At the PBEsol level, HgMg5S3Se3 (P3m1) (remark: without LO-TO splitting) shows a highest optical phonon frequency at Γ of 378 cm⁻¹.
According to PET-MAD-S 1.6 (machine-learned potential), BaScMg (Imma) has a min. optical phonon freq. at Γ (imag. as negative) of 67.72 cm⁻¹.
According to AM05, Be2STe3Zn2 (#25) has an electron effective mass of 0.27 m_e.
At the PET-OMat-S (machine-learned potential) level, tetragonal perovskite lead titanium oxide (+2.4% shear strain between [100] and [001]) (remark: doubtful: it relaxed to a cell whose proportions differ from the given one's by over 8%) shows a ΔE vs. the undeformed cell of 0.873 meV atom⁻¹ and a σ_shear of 0.829 GPa.
According to r2SCAN, the zinc indium aluminum telluride ZnInAlTe4 (#82) has a min. optical phonon freq. at Γ (imag. as negative) of 57.31 cm⁻¹, a directionally averaged lattice thermal conductivity κL at 300 K of 4.624 W/m·K, a lattice thermal conductivity perpendicular to the c axis at 300 K of 4.247 W/m·K, a phonon thermal conductivity along the c-axis at 300 K of 5.377 W/m·K and a lattice thermal conductivity (κxx + κyy + κzz)/3 at 300 K with one isotope per element of 4.704 W/m·K.
At the PBEsol level, GeSi (#166) (+1% biaxial strain in the (11-20) plane) shows a ΔE vs. the undeformed cell of 2.407 meV atom⁻¹ and an average in-plane stress (tensile positive) of 1.786 GPa.
According to HSE06, the iridium tin telluride IrSnTe (#14) has a V/N of 22 Å³ per atom.
At the PBEsol+DMFT level, Ti4InN2S (P-6m2) shows a computed VBM–CBM gap of 0.0 eV.
According to PBEsol, Br2LiO4Sb3 (#38) (on the lattice of LiSb3O4Cl2) has a computed VBM–CBM gap of 1.5 eV.
According to r²SCAN+SOC, Cd2Pb2STe3 (#156) (remark: doubtful) has an electron effective mass of 0.38 m_e.
Experimentally, unstrained Mg3BN3 (P63/mmc) has a volume of 12.46 Å³/atom (diffraction). According to PET-OMat-S (machine-learned potential), hexagonal magnesium boronitride (+0.8% biaxial strain in the (10-10) plane) has a V/N of 13 Å³ per atom.
At the HSE06+D3 level, I2Sr2Te (#164) (+2% biaxial strain in the (0001) plane) shows a computed lowest direct bandgap of 4.179 eV, a ΔE vs. the undeformed cell of 3.552 meV atom⁻¹ and an average in-plane stress (tensile positive) of 0.688 GPa.